{"formula": "V2In3MnO9", "sg": "Ama2", "xc": "PBE+U", "a [Å]": 12.48, "b-axis length [Å]": 5.926, "lattice parameter c [Å]": 10.22}
{"formula": "GeSi3C3Sn", "sg": "Pm", "xc": "LDA", "a [Å]": 5.632, "b-axis length [Å]": 3.311, "lattice parameter c [Å]": 5.854, "theoretical density [g/cc]": 4.740, "mean nearest-neighbour distance [Å]": 1.967, "angle β between the conventional lattice vectors a and c [deg]": 90.08}
{"formula": "tetragonal perovskite lead(II) titanate", "case": "-0.5% biaxial strain in the (001) plane", "xc": "PBE", "a [Å]": 3.823, "lattice parameter c [Å]": 4.809, "theoretical density [g/cc]": 7.161, "mean nearest-neighbour distance [Å]": 1.991, "shortest Pb–neighbor distance in the first coordination shell [Å]": 2.486, "longest Pb bond length in the first coordination shell [Å]": 2.486, "experimental value": "unstrained PbTiO3 (P4mm): density 7.9 g/cm³ (single crystal); unstrained PbTiO3 (tetragonal perovskite, P4mm): a = 3.9 Å (ceramic, 300 K, powder XRD)"}
{"formula": "Ge7Si3", "sg": "R3m", "case": "at 2 GPa", "xc": "PBE", "a [Å]": 3.967, "lattice parameter c [Å]": 48.53, "theoretical density [g/cc]": 4.463, "mean nearest-neighbour distance [Å]": 2.410, "shortest Ge–neighbor distance in the first coordination shell [Å]": 2.406, "longest Ge bond length in the first coordination shell [Å]": 2.468}
{"formula": "SnSi3Ge4", "sg": "P3m1", "xc": "LDA", "a [Å]": 3.967, "lattice parameter c [Å]": 13.14, "theoretical density [g/cc]": 4.576, "mean nearest-neighbour distance [Å]": 2.413, "shortest Sn–neighbor distance in the first coordination shell [Å]": 2.529, "longest Sn bond length in the first coordination shell [Å]": 2.575}
{"formula": "MnBa2O3F", "sg": "P4/nmm", "xc": "PBE+U", "a [Å]": 3.981, "lattice parameter c [Å]": 14.33}
{"formula": "o-hafnium(IV) oxide", "sg": "Pca21", "case": "+1.5% biaxial strain in the (001) plane", "xc": "PBE", "a [Å]": 5.347, "b-axis length [Å]": 5.124, "lattice parameter c [Å]": 5.040, "theoretical density [g/cc]": 10.13, "mean nearest-neighbour distance [Å]": 2.074, "shortest O–neighbor distance in the first coordination shell [Å]": 2.051, "experimental value": "unstrained HfO2 (phase not stated): density 10.01 g/cm³"}
{"formula": "BaSrIrO4 (barium strontium iridium oxide)", "sg": "I4mm", "case": "-1% biaxial strain in the (001) plane", "xc": "PBEsol", "a [Å]": 3.911, "lattice parameter c [Å]": 13.04, "theoretical density [g/cc]": 8.012, "mean nearest-neighbour distance [Å]": 2.160, "shortest Ba–neighbor distance in the first coordination shell [Å]": 2.544, "longest Ba bond length in the first coordination shell [Å]": 2.860}